{"compound": "BaSrNCl", "space_group": "R3m, no. 160", "method": "PBE", "atomic volume [Å³ per atom]": 26.4}
{"compound": "In2B2N3As", "space_group": "Cm, no. 8", "system": "at 2.5 GPa", "method": "PET-MAD-S 1.6 (machine-learned potential)", "atomic volume [Å³ per atom]": 12.5}
{"compound": "SnGe3Te4", "space_group": "R-3m, no. 166", "system": "+1.6% biaxial strain in the (10-10) plane", "method": "PET-OMat-S (machine-learned potential)", "atomic volume [Å³ per atom]": 29.0}
{"compound": "cubic tantalum nitride", "method": "PBEsol", "atomic volume [Å³ per atom]": 10.5, "experiment": "TaN (P6/mmm): volume 11.31 Å³/atom (diffraction)"}
{"compound": "TiNiSi2", "space_group": "Pmn21, no. 31", "method": "MACE-MPA-0 (machine-learned potential)", "atomic volume [Å³ per atom]": 12.9}
{"compound": "tetragonal yttrium phosphate", "method": "PBE", "atomic volume [Å³ per atom]": 12.3, "experiment": "volume 11.94 Å³/atom (diffraction)"}
{"compound": "γ-InSe", "space_group": "R3m", "method": "PBE+D3(BJ)", "atomic volume [Å³ per atom]": 29.3}
{"compound": "orthorhombic tridymite (silica)", "space_group": "C2221, no. 20", "system": "-0.8% biaxial strain in the (100) plane", "method": "PBEsol", "atomic volume [Å³ per atom]": 15.1, "experiment": "unstrained SiO2 (C2221): volume 15.08 Å³/atom (diffraction)"}